Formula	Space group	System	Theory	Remark	Result	measured
ordered Mg0.125Zn0.875S0.875Se0.125	P3m1	neutral S vacancy (V(S)) (site 7 of 7), simulation box of 48 atoms	DD-r²SCANH	-	calculated width of the largest electronic gap close to EF 3.100 eV; calculated gap between the highest occupied and lowest unoccupied levels 3.100 eV	-
CaBaSbBr	R-3m	neutral Ca vacancy (V(Ca)), simulation box of 32 atoms	PBE0	-	calculated width of the largest electronic gap close to EF 1.597 eV; total magnetic moment per cell 2 μB; largest single-site spin moment (m_max) 0.365 μB	-
Sn3Zr2S5Se5	P1	-	r²SCAN+rVV10	-	calculated width of the largest electronic gap close to EF 0.280 eV; calculated gap between the highest occupied and lowest unoccupied levels 0.280 eV	-
ordered In0.2Ga0.2Al0.6N	Cm	-	PBEsol	-	calculated width of the largest electronic gap close to EF 1.887 eV; calculated gap between the highest occupied and lowest unoccupied levels 1.887 eV	-
ordered In0.8Al0.2As0.2Sb0.8	P1	-	TPSSh	-	calculated width of the largest electronic gap close to EF 0.427 eV; calculated gap between the highest occupied and lowest unoccupied levels 0.427 eV	-
KNaZn3O4	Cm	neutral O vacancy (next to 1 Na and 3 Zn), 27-atom cell	DD-r²SCANH	-	calculated width of the largest electronic gap close to EF 3.942 eV; calculated gap between the highest occupied and lowest unoccupied levels 3.942 eV	-
BiAgFr2I6	Fm-3m	Pb-on-Bi substitution (Pb(Bi)), 1 of 4 replaced	PBEsol	doubtful	calculated width of the largest electronic gap close to EF 0.319 eV	-
C40 chromium disilicide	P6222	Y-on-Cr substitution (Y(Cr)), with 5.56% yttrium	HSE06	-	calculated width of the largest electronic gap close to EF 0.277 eV; calculated gap between the highest occupied and lowest unoccupied levels 0.000 eV	undoped CrSi2 (hexagonal C40, P6222): band gap = 0.4 eV (quoted from earlier experiments)
TeS2	C2	Se substituting for S, 1 in 16	HSE06+D3(BJ)	-	calculated width of the largest electronic gap close to EF 1.877 eV; calculated gap between the highest occupied and lowest unoccupied levels 1.877 eV	-
silicon disulfide	P21/c	-	r²SCAN+D4	-	calculated width of the largest electronic gap close to EF 3.446 eV; calculated gap between the highest occupied and lowest unoccupied levels 3.446 eV	-
Bi4Mg5Sr	P-3m1	-	HSE06	-	calculated width of the largest electronic gap close to EF 0.577 eV; calculated gap between the highest occupied and lowest unoccupied levels 0.577 eV	-
MoTiSTe3	P3m1	-	r²SCANh	doubtful	calculated width of the largest electronic gap close to EF 0.521 eV; calculated gap between the highest occupied and lowest unoccupied levels 0.521 eV	-
TlKRb2I4	P2/m	neutral Li interstitial (Li(i)), simulation box of 32 atoms	HSE06	-	calculated width of the largest electronic gap close to EF 2.849 eV; calculated gap between the highest occupied and lowest unoccupied levels 1.249 eV; total magnetic moment per cell 1 μB; largest single-site spin moment (m_max) 0.226 μB	-
VZrO4F	C2/m	Hf-on-vanadium substitution (Hf(V)), 1 of 4 replaced	r²SCAN0	-	calculated width of the largest electronic gap close to EF 3.646 eV; calculated gap between the highest occupied and lowest unoccupied levels 3.646 eV; total magnetic moment per cell 1 μB; largest single-site spin moment (m_max) 0.446 μB	-
2H-CuScO2	P63/mmc	Si-on-O substitution (Si(O)), 1 of 16 replaced	HSE06	-	calculated width of the largest electronic gap close to EF 1.485 eV; calculated gap between the highest occupied and lowest unoccupied levels 0.461 eV	undoped CuScO2 (phase not stated): band gap = 3.5 eV
AuLaSrSTe2	Cmcm	neutral S vacancy (V(S)), simulation box of 36 atoms	sX-LDA	-	calculated width of the largest electronic gap close to EF 1.160 eV; calculated gap between the highest occupied and lowest unoccupied levels 1.160 eV	-
tetragonal lead titanate	-	Re-on-Pb substitution (Re(Pb)), 1 of 8 replaced	HSE06	doubtful	calculated width of the largest electronic gap close to EF 1.077 eV	-
chalcopyrite silver aluminum telluride	-	Co-on-Al substitution (Co(Al)), 1 of 8 replaced	HSE06	doubtful: the step to a band edge, which was taken from another method's bands, may not hold here	calculated width of the largest electronic gap close to EF 1.501 eV	undoped AgAlTe2 (I-42d): band gap = 2.27 eV
Al6GaYN8	P-42m	neutral N vacancy (V(N)) (next to 3 Al and 1 Ga), simulation box of 32 atoms	OFR2	doubtful: the moment doesn't fit the electron count, so bands are partly filled on this k-mesh	calculated width of the largest electronic gap close to EF 1.835 eV; calculated gap between the highest occupied and lowest unoccupied levels 0.000 eV	-
La3ScO6	Amm2	-	HSE06	-	calculated width of the largest electronic gap close to EF 5.129 eV; calculated gap between the highest occupied and lowest unoccupied levels 5.129 eV	-
SrAsH	R3m	neutral As vacancy (V(As)), simulation box of 36 atoms	HSE06	-	calculated width of the largest electronic gap close to EF 1.464 eV; calculated gap between the highest occupied and lowest unoccupied levels 0.000 eV	-
GaSrF5	C2/c	S-on-F substitution (S(F)) (site 3 of 3), 1 of 20 replaced	r²SCAN+D3(BJ)	-	calculated width of the largest electronic gap close to EF 2.806 eV; calculated gap between the highest occupied and lowest unoccupied levels 1.468 eV	-
ordered PbSe0.25Te0.75	Pm	neutral Se on the Te site (Se(Te)) (site 1 of 3), simulation box of 32 atoms	evGW0@r²SCAN	-	calculated width of the largest electronic gap close to EF 0.539 eV; calculated gap between the highest occupied and lowest unoccupied levels 0.539 eV	-
ordered MoS1.5Te0.5	P2/m	-	HSEsol	-	calculated width of the largest electronic gap close to EF 0.931 eV; calculated gap between the highest occupied and lowest unoccupied levels 0.931 eV	-
ordered W0.5Mo0.5STe	Pm	neutral W on the Mo site (W(Mo)) (site 1 of 2), simulation box of 24 atoms	rVV10	-	calculated width of the largest electronic gap close to EF 0.511 eV; calculated gap between the highest occupied and lowest unoccupied levels 0.511 eV	-
ordered Mg0.2Zn0.8Te	I-4m2	-	r2SCAN	-	calculated width of the largest electronic gap close to EF 1.924 eV; calculated gap between the highest occupied and lowest unoccupied levels 1.924 eV	-
Sn2Pb5Se7	P-1	neutral Se vacancy (V(Se)) (next to 5 Pb and 1 Sn), simulation box of 28 atoms	HSE06	-	calculated width of the largest electronic gap close to EF 0.226 eV; calculated gap between the highest occupied and lowest unoccupied levels 0.226 eV	-
Zr2HfCa3N6	C2/m	Ge-on-N substitution (Ge(N)) (next to 3 Ca, 2 Hf and 1 Zr), 1 of 18 replaced	mBEEF	-	calculated width of the largest electronic gap close to EF 0.473 eV; calculated gap between the highest occupied and lowest unoccupied levels 0.000 eV	-
In2NiGeO6	R3	Al-on-Ge substitution (Al(Ge)), 1 of 4 replaced	PBEsol	-	calculated width of the largest electronic gap close to EF 0.646 eV; calculated gap between the highest occupied and lowest unoccupied levels 0.000 eV	-
ordered ZnS0.5Te0.5	Cm	neutral S on the Zn site (S(Zn)) (site 2 of 6), simulation box of 36 atoms	r²SCAN+SOC	-	calculated width of the largest electronic gap close to EF 0.477 eV; calculated gap between the highest occupied and lowest unoccupied levels 0.477 eV	undoped ZnS0.5Te0.5 (alloy): band gap = 2.36 eV
ordered In0.5Ga0.25Al0.25As	P-4m2	P-on-As substitution (P(As)) (next to 2 Ga and 2 In), 1 of 16 replaced	HSE06	-	calculated width of the largest electronic gap close to EF 1.096 eV; calculated gap between the highest occupied and lowest unoccupied levels 1.096 eV	-
ZnGd2O4	C2/m	Al-on-Zn substitution (Al(Zn)), 1 of 4 replaced	HSE06	doubtful: the cell isn't fully relaxed	calculated width of the largest electronic gap close to EF 2.037 eV; calculated gap between the highest occupied and lowest unoccupied levels 1.206 eV; total magnetic moment per cell 55 μB; largest single-site spin moment (m_max) 6.934 μB	-